Computed values

crystal & symmetry & system & theory & remark & result & experiment \\
\hline
PbTi3O7 & P21/m & - & r2SCAN & - & density 5.74 g/cm³; energy above competing phases -8 meV/atom; cohesive energy 6.32 eV/atom & density 5790 kg/m³ (monoclinic) \\
scandium indium sulfide (ScInS3) & I4_1/amd, tetragonal & - & a fit to the RPA's screening (on r2SCAN's bands) & - & inverse range of the screening 1.25 Å⁻¹ & - \\
scandium manganese germanide (ScMnGe) & P-62m, hexagonal & - & r2SCAN+rVV10 & - & plasma frequency along a 0.73 eV; plasma frequency along b 0.73 eV; plasma frequency along c 2.05 eV; highest plasma frequency of any direction 2.05 eV; excess of the majority spin's squared plasma frequency over the minority's 0 eV² & - \\
anticotunnite Li2O & - & - & r2SCAN & - & electronic permittivity by r2SCAN 2.87 & Li2O (Fm-3m): electronic permittivity 2.68 (infrared reflectivity) \\
strontium zinc antimonide (SrZnSb2) & Pnma, orthorhombic & - & r2SCAN & - & net moment 0.00 μB per atom & - \\
ThNbC2 & R-3m & - & isotropic Eliashberg theory in PBEsol & - & superconducting temperature by isotropic Eliashberg theory 4.6 K & - \\
lead titanium oxide (Pb2Ti3O8) & C2/m, monoclinic & - & r2SCAN+rVV10 & - & energy of formation -2.74 eV per atom & - \\
GaCdON & Pca2_1, orthorhombic & - & r2SCAN & - & volume 13.4 Å³ per atom & - \\
barium magnesium oxide (Ba2MgO3) & C2/c, monoclinic & - & r2SCAN & - & shear modulus 36 GPa; Young's modulus 94 GPa & - \\
indium aluminum antimonide (In3AlSb4) & P-43m, cubic & - & HSEsol & - & energy of formation -0.21 eV per atom & - \\
thallium niobium sulfide (Tl3NbS4) & I-43m, cubic & - & DD-RSH-CAM with spin-orbit coupling & - & computed excess of the least direct gap over the band gap by DD-RSH-CAM 0.33 eV & - \\
lutetium molybdenum oxide (LuMoO4) & P-1, triclinic & (10-1) surface plane & r2SCAN & perhaps lowered by a distortion & surface energy 1.22 J/m² & - \\
Cu2ZnSiSe3S & Cm & - & r2SCANh & - & energy of formation -0.58 eV per atom & - \\
CaScBi intermetallic & P4/nmm, tetragonal & - & r2SCAN & - & density 5.66 g/cm³; energy above competing phases 39 meV/atom; cohesive energy 3.58 eV/atom; states at Fermi level 0.70 per eV per atom & - \\
double perovskite WZnBa2O6 & - & - & HSE06 & - & computed least direct gap 4.56 eV & - \\
Li2MgSnS4 & I-4 & - & r2SCAN & - & net moment 0.00 μB per atom & - \\
magnesium gallium telluride (Mg2Ga2Te5) & P-3m1, trigonal & - & r2SCAN+rVV10 & - & net moment 0.00 μB per atom & - \\
NaMg3H2As3O12 & C2/c, monoclinic & - & r2SCANh & - & computed band gap 5.52 eV & - \\
HgAg2GeSeS3 & Pmn2_1, orthorhombic & bands: hse06, direction: fastest, kelvin: 300, field: 100, length: 50 & ensemble Monte Carlo (on r2SCAN's valleys corrected by HSE06) & - & mean velocity of electrons over their first 50 nm at 100 kV/cm 3.00 10⁷ cm/s; electron mobility along the field by Monte Carlo 620 cm²/(V s) & - \\
B2O3-I & - & - & r2SCAN & - & static permittivity 4.9 & B2O3 (amorphous): static permittivity 3.2 (trace sodium oxide impurity) \\
HfCoGa5 & P4/mmm & - & r2SCAN & - & bulk modulus 122 GPa & - \\
Gd4O4Se3 & Amm2 & - & r2SCAN+rVV10 & - & net moment 0.00 μB per atom & - \\
magnesium zinc oxide (Mg3ZnO4) & Cm, monoclinic & - & r2SCAN & - & computed band gap 3.21 eV & - \\
tantalum niobium boride (Ta4NbB6) & Cmmm, orthorhombic & - & r2SCAN & - & volume 10.7 Å³ per atom & - \\